## MgSe2Zn (Pmma, no. 51)
PET-MAD-S 1.6 (machine-learned potential) results
VRH shear modulus G: 17.84 GPa
modulus of elasticity (Hill average): 48.22 GPa
polycrystalline Poisson's ratio ν (Hill average): 0.352
longitudinal wave speed cL in a polycrystal: 4.140 km/s
isotropic aggregate VS: 1.980 km/s
ΘD (elastic): 234.5 K

## Hf6W3PdAu2 (Cmmm)
GGA-PBEsol results
density of states within about 0.4 eV of the Fermi energy: 0.738 states/eV per atom
VRH shear modulus G: 60.73 GPa
modulus of elasticity (Hill average): 163.0 GPa
max. Γ phonon freq. (computed cell): 168.4 cm⁻¹
mixing enthalpy with respect to P4/mmm Hf2WPd and P4/mmm Hf2WAu: 3.050 meV atom⁻¹
polycrystalline Poisson's ratio ν (Hill average): 0.342

## Ag2Mg2P4Sr3 (P-3m1, no. 164)
AM05 results
calculated direct gap Eg,dir: 0.782 eV

## I6Na2Pt (R-3, no. 148), +1.5% uniaxial strain along [11-20]
HSE06+D3(BJ) results
remark: without LO-TO splitting
highest optical phonon frequency at Γ: 190 cm⁻¹

## Al5NbRh4 (P4/mmm, no. 123)
HSE results
lowest Γ-point phonon frequency excluding acoustic modes (imaginary reported as negative): 79.22 cm⁻¹

## Hf3S6TaTe2 (C2/m, no. 12)
optB88-vdW results
density of states within about 0.4 eV of the Fermi energy: 0.359 states/eV per atom

## AgInZr (F-43m, no. 216)
MACE-MPA-0 (machine-learned potential) results
remark: without LO-TO splitting
highest optical phonon frequency at Γ: 156 cm⁻¹

## BiF6Tl (R-3, no. 148), -1.2% biaxial strain in the (10-10) plane
PBE0 results
calculated direct gap Eg,dir: 5.131 eV

## InGaAlSbP4 (Pm)
HSE results
density of states within about 0.4 eV of the Fermi energy: 0.083 states/eV per atom
max. Γ phonon freq. (computed cell): 416.3 cm⁻¹

## barium disilicide (P4332, no. 212), -2.4% biaxial strain in the (001) plane
GGA-PBEsol results
lowest Γ-point phonon frequency excluding acoustic modes (imaginary reported as negative): 58.35 cm⁻¹

## AlAsInP (Pmm2, no. 25), +1.5% uniaxial strain along [001]
HSE results
atomic volume: 24.3 Å3/atom

## Hf2VPd2 (I4/mmm)
MACE-MPA-0 (machine-learned potential) results
remark: doubtful: the cell and its end members may not have kept one structure
mixing enthalpy with respect to I4/mmm V3Pd2 and I4/mmm Hf3Pd2: -49.19 meV atom⁻¹

## boron nitride (Fmm2, no. 42), -1% biaxial strain in the (010) plane
r²SCAN+rVV10 results
atomic volume: 8.7 Å3/atom
experiment: unstrained BN (F-43m): volume = 5.91 Å³/atom (diffraction)

## wulfenite (PbMoO4) (I41/a), at 3 GPa
GGA-PBEsol results
lowest Γ-point phonon frequency excluding acoustic modes (imaginary reported as negative): 68.42 cm⁻¹
directionally averaged lattice thermal conductivity κL at 300 K: 2.092 W m⁻¹ K⁻¹
lattice contribution to the thermal conductivity normal to the c axis at 300 K: 2.178 W m⁻¹ K⁻¹
lattice thermal conductivity in the c direction at 300 K: 1.920 W m⁻¹ K⁻¹
directionally averaged lattice thermal conductivity at 300 K without isotope scattering: 2.097 W m⁻¹ K⁻¹
experiment: PbMoO4 (I41/a) at ambient pressure: thermal conductivity = 1.5 W/(m K) (same along a and c), thermal conductivity = 1.5 W/(m K) (along c); PbMoO4 (scheelite, I41/a) at ambient pressure: thermal conductivity = 1.5 W/(m K) (single crystal, 298 K)

## HfN3NbV (P312, no. 149)
GGA-PBEsol results
bulk modulus B: 292 GPa

## Li2TiF6 (Fm-3m)
GGA-PBEsol results
median optical excitation energy: 8.642 eV